Compound	Space group	System	Theory	Remark	Result	measured
BaGe₄O₉	P321, no. 150	+0.8% equibiaxial strain in (112̄0)	DFT (r2SCAN)	-	cell length a 11.70 Å; unit-cell parameter c 4.793 Å; density 5.051 g/cc; mean NN distance 1.834 Å; shortest center-to-vertex distance in the Ge coordination polyhedron 1.743 Å; maximum first-shell Ge–neighbour separation r_max 1.908 Å	unstrained BaGe4O9 (P321): a = 11.61, c = 4.74 Å (X-ray powder diffraction); unstrained BaGe4O9 (hexagonal): density 5.09 g/cm³
ordered Si₀.₅Sn₀.₅	F4̄3m, no. 216	+1.5% equibiaxial strain in (111)	GFN1-xTB (tight binding)	without LO-TO splitting	highest-frequency Γ mode without LO–TO splitting 353 cm^-1	-
ordered AlAs₀.₈Sb₀.₂	Imm2, no. 44	-	PET-MAD-S 1.6 (machine-learned potential)	-	cell volume per atom 24 A^3/atom	-
ordered Cd₀.₈Hg₀.₂O	I4/m, no. 87	-	PBEsol+SOC	-	computed band gap Eg 0.0 eV	-
WCrSi4C6	P3m1	+0.8% biaxial strain in the (0001) plane	MS0	-	density of states within about 0.4 eV of the Fermi energy 0.184 states/eV per atom; degree of spin polarisation around EF 13.48 %; maximum spin magnetic moment on a single atom 2.129 μ_B	-
Al₂InN₂As	P3m1, no. 156	-	DFT (PBEsol)	-	imaginary refractive index (589 nm) 2.132; refractive index at a wavelength of 193 nm 1.475; imaginary refractive index (193 nm) 1.605	-
WGaInO₆	P3̄1c, no. 163	under uniaxial strain of -1% in the [0001] direction	B3PW91	-	computed minimum direct band gap 4.590 eV	-
SnCd₂S₃	C2/c, no. 15	-	r²SCAN+SOC	doubtful: it includes the strain energy of another functional's geometry	energy relative to the Immm ordering -11.09 meV/atom	-